* CoAu5Ga2Bi2 (space group P3m1): MACE-MPA-0 (machine-learned potential) V/N 22 A^3/atom
* ilmenite-type LiNbO3 (space group R-3): SCAN+rVV10 V/N 11 A^3/atom; vs measured: volume = 11.26 Å³/atom (diffraction)
* trigonal ScTiGeN (space group P-3m1): r2SCAN meta-GGA electronic DOS in a window of about ±0.2 eV centered on the Fermi energy 0.519 states/eV per atom, G_Hill 84.66 GPa, aggregate Young's modulus Y (VRH) 212.6 GPa, elastic stiffness constant C11 226.4 GPa, elastic stiffness constant C12 77.17 GPa, elastic stiffness constant C13 109.2 GPa
* tetragonal Cr13CoIr2 (space group P4/mmm), fixed Fe13CoIr2 cell: vdW-DF2 (remark: doubtful) electronic DOS in a window of about ±0.4 eV centered on the Fermi energy 1.083 states/eV per atom, DOS spin polarization near E_F 11.80 %, maximum atom-resolved spin moment 1.278 μ_B